Computed values

* monoclinic Si₃CGe₂ (Cm, #8): r2SCAN volume per atom 17.1 Å^3/atom
* CeHfN2 (P4/mmm): PBEsol volume per atom 13.4 Å^3/atom
* α-gallium nitride, +2.4% biaxial strain in the (10-10) plane: GFN1-xTB (tight binding) volume per atom 13.4 Å^3/atom; vs lab value: unstrained GaN (P63mc): volume = 11.52 Å³/atom (diffraction)
* orthorhombic CoMoTi (Ima2, #46), +1.2% biaxial strain in the (100) plane: EAM (force field) volume per atom 15.0 Å^3/atom
* orthorhombic MnCoLi₆N₄ (I222, #23), -1.5% biaxial strain in the (001) plane: WC (remark: doubtful) volume per atom 8.6 Å^3/atom
* trigonal ZnCdSeTe (P3m1, #156): MACE-MPA-0 (machine-learned potential) volume per atom 29.9 Å^3/atom
* tetragonal TiHf₃O₈ (P4/mmm, #123): PBE volume per atom 10.7 Å^3/atom
* trigonal Ga₃AlN₄ (P3m1, #156), -0.75% uniaxial strain along [11-20]: PET-OMAD-S (machine-learned potential) volume per atom 11.1 Å^3/atom